DFT results

compound & symmetry & case & theory & largest spin moment on one atom [μB] & measured \\
\hline
orthorhombic Ti3Co2Ge2Si & No. 63 & - & PBE & 0.000 & - \\
Sr2LaRuO6 & R-3 & +1.5% biaxial strain in the (11-20) plane & PBE0@PBE & 2.026 & - \\
CrFeAlSb & P21 & - & PBE & 2.138 & - \\
rhombohedral BiFeO3 & R3c & at 3 GPa & PBEsol & 3.881 & BiFeO3 (R3c): ordered moment = 3.9 μB (for Fe, give or take 0.2, including the spin that spreads onto neighbouring oxygen, at 5 K, by inelastic neutron scattering, on a single crystal) \\